Simulation summary

PBE+D3 gives tetragonal YbVO₄ [I4₁/amd, tetragonal] a volume of 13.1 Å³ per atom. As measured, it has a volume of 12.87 Å³/atom (diffraction).